Ce2Cl3Br3 (Pm), -1.2% uniaxial strain along [010]
functional: DFT (PBE)
mean atomic volume: 29.1 Å³ per atom

AuAgO (Cmme), +1.6% axial strain in the [100] direction
functional: DFT (PBEsol)
mean atomic volume: 17.1 Å³ per atom

ordered Mg0.5Cd0.5S (P3m1), +3% axial strain in the [11-20] direction
functional: BLYP
mean atomic volume: 26.2 Å³ per atom

V3Sb7 (Im-3m)
functional: SevenNet-0 (machine-learned potential)
mean atomic volume: 22.4 Å³ per atom

LiKBr2 (P4/mmm)
functional: PBE+D3(BJ)
mean atomic volume: 25.9 Å³ per atom

In6PAs5 (P3m1)
functional: GFN1-xTB (tight binding)
mean atomic volume: 27.8 Å³ per atom

PdPtGeSi (P2_1/m)
functional: AM05
mean atomic volume: 15.5 Å³ per atom

Fe3O5 (Amm2)
functional: MACE-MPA-0 (machine-learned potential)
remark: doubtful
mean atomic volume: 12.0 Å³ per atom

LaAs (F-43m)
functional: DFT (r2SCAN)
mean atomic volume: 39.2 Å³ per atom
experimental value: LaAs (Fm-3m): volume 28.72 Å³/atom (diffraction)

YGa2InN4 (I-4m2)
functional: DFT (PBEsol)
mean atomic volume: 11.7 Å³ per atom

Cd3PtSe3Te (P4/mmm)
functional: PET-OMat-S (machine-learned potential)
mean atomic volume: 23.3 Å³ per atom

Co3IrRu3 (P3m1), -1% axial strain in the [0001] direction
functional: DFT (PBE)
mean atomic volume: 12.7 Å³ per atom